{"formula": "ordered K0.5Na0.5Au", "sg": "P4/mmm", "xc": "MACE-MPA-0 (machine-learned potential)", "elastic constant C44 [GPa]": 14.05, "highest zone-centre vibration of the computed cell [cm⁻¹]": 163.7}
{"formula": "ordered Ta0.5Nb0.5O2F", "sg": "P4/mmm", "case": "1 + 1 superlattice", "xc": "SevenNet-l3i5 (machine-learned potential)", "shear modulus (Hill average) [GPa]": 81.71, "Young's modulus (Hill average) [GPa]": 211.4, "elastic constant C11 [GPa]": 338.7, "elastic constant C12 [GPa]": 223.7, "elastic constant C13 [GPa]": 29.07, "elastic constant C33 [GPa]": 331.3}
{"formula": "MgGeAsP", "sg": "I212121", "case": "1 + 1 superlattice", "xc": "DFT (PBEsol)", "hole mass (harmonic mean over directions) [m_e]": 0.204}
{"formula": "Ge2Sb2S5", "case": "sheet", "xc": "rev-vdW-DF2", "formation energy [eV per atom]": -0.33}
{"formula": "GaLiO2", "sg": "P3m1", "expt.": "GaLiO2 (Pna21): volume 10.75 Å³/atom (diffraction)", "xc": "DFT (PBEsol)", "volume [Å³ per atom]": 10.8}
{"formula": "CsCl-type CsBr", "sg": "Pm-3m", "xc": "DFT (PBE)", "remark": "doubtful", "hole mass (harmonic mean over directions) [m_e]": 1.409}
{"formula": "SrSeO3", "sg": "P2_1/m", "expt.": "a = 6.57, b = 5.475, c = 4.455 Å (295 K, combined X-ray and neutron powder diffraction, on the paper's own axes)", "xc": "DFT (PBEsol)", "density [g/cm³]": 4.737, "mean distance to the nearest neighbour [Å]": 1.889, "lattice constant a [Å]": 4.414, "lattice constant b [Å]": 5.473, "lattice constant c [Å]": 6.521, "β of the conventional cell [°]": 107.3}
{"formula": "CdBr2", "case": "sheet, two layers, parallel, Br over a deeper Br", "xc": "r2SCAN+D3(BJ)", "electron affinity [eV]": 3.83}
{"formula": "BaPd2As2", "sg": "C2/m", "xc": "DFT (PBEsol)", "density of states within about 0.4 eV of the Fermi level [states/eV per atom]": 0.474}
{"formula": "Tl2O", "case": "2D sheet, two layers, parallel, Tl over Tl", "xc": "DFT (PBEsol)", "ionization potential [eV]": 4.65}
{"formula": "InTe", "case": "2D sheet, two layers, turned 180°, Te over Te", "xc": "HSE03", "calculated smallest direct gap [eV]": 1.742}
{"formula": "CuNiCo", "sg": "Imm2", "xc": "DFT-LDA", "density of states within about 0.4 eV of the Fermi level [states/eV per atom]": 1.140, "spin polarisation near the Fermi level [%]": -67.11, "largest spin moment on one atom [μB]": 1.576}
{"formula": "WNbSeSTe2", "sg": "P3m1", "case": "1 + 1 superlattice", "xc": "r2SCAN+rVV10", "remark": "doubtful: it includes the strain energy of another functional's geometry", "formation energy [eV per atom]": -0.57}
{"formula": "Mg2TeSe", "sg": "P4/nmm", "case": "2 + 2 superlattice", "xc": "DFT (PBE)", "calculated band gap [eV]": 0.91}
{"formula": "ordered Ta0.5Nb0.5MoAs2", "sg": "Pm", "case": "1 + 1 superlattice", "xc": "DFT (PBE)", "density of states within about 0.4 eV of the Fermi level [states/eV per atom]": 0.561}
{"formula": "VTe2", "case": "sheet, two layers, turned 180°, Te over V", "xc": "DFT-LDA", "largest spin moment on one atom [μB]": 0.744}
{"formula": "ordered KCl0.5I0.25Br0.25", "sg": "P2/m", "case": "3 + 3 superlattice", "xc": "DFT-LDA", "remark": "doubtful", "hole mass (harmonic mean over directions) [m_e]": 1.832}
{"formula": "In2CuNaI8", "sg": "P3m1", "case": "1 + 1 superlattice", "xc": "PBE+D3(BJ)", "formation energy [eV per atom]": -0.67}
{"formula": "Sn4TeSSe2", "sg": "P4/mmm", "case": "1 + 1 superlattice", "xc": "DFT (PBE)", "remark": "doubtful: differences from other cells or methods may come from unequal k-meshes, smearings or other settings", "volume [Å³ per atom]": 28.2}
{"formula": "V3Ni", "sg": "Pm-3n", "xc": "DFT-LDA", "remark": "doubtful: it includes the strain energy of another functional's geometry", "formation energy [eV per atom]": -0.18}
{"formula": "GaIn2Se4", "case": "2D sheet", "xc": "r2SCAN+D3(BJ)", "remark": "doubtful: it includes the strain energy of another functional's geometry", "formation energy [eV per atom]": -0.55}
{"formula": "SnPdAgCu", "sg": "Pm", "case": "1 + 1 superlattice", "xc": "r2SCAN meta-GGA", "density of states within about 0.4 eV of the Fermi level [states/eV per atom]": 0.330}
{"formula": "GeSSe", "sg": "P3m1", "xc": "PBEsol+D3(BJ)", "shear modulus (Hill average) [GPa]": 24.38, "Young's modulus (Hill average) [GPa]": 62.81, "elastic constant C11 [GPa]": 135.2, "elastic constant C12 [GPa]": 48.74, "elastic constant C13 [GPa]": 30.39, "elastic constant C33 [GPa]": 41.61}
{"formula": "ZrHf3SiCN2", "sg": "P1", "case": "2 + 2 superlattice", "xc": "DFT (PBE)", "volume [Å³ per atom]": 14.3}